Calculations on manganese thiochromite (MnCr2S4) (space group C2/m) with r²SCAN yield a largest atomic moment of 4.23 μB, a magnetisation of 0.00 T and a lead of parallel spins over the best other order of -2 meV per magnetic atom. Experimentally, MnCr2S4 (Fd-3m) has an ordered moment of 4.7 μB (powder, for Mn, 4.2 K, neutron diffraction). Experimentally, MnCr2S4 (spinel, Fd-3m) has a saturation moment per atom of 0.181 μB (4.2 K, at 10 kOe).
With GGA-PBE, we obtain for Cs2KCrBr6 (space group P21/c) a largest atomic moment of 2.80 μB, a magnetisation of 0.00 T and a lead of parallel spins over the best other order of -1 meV per magnetic atom.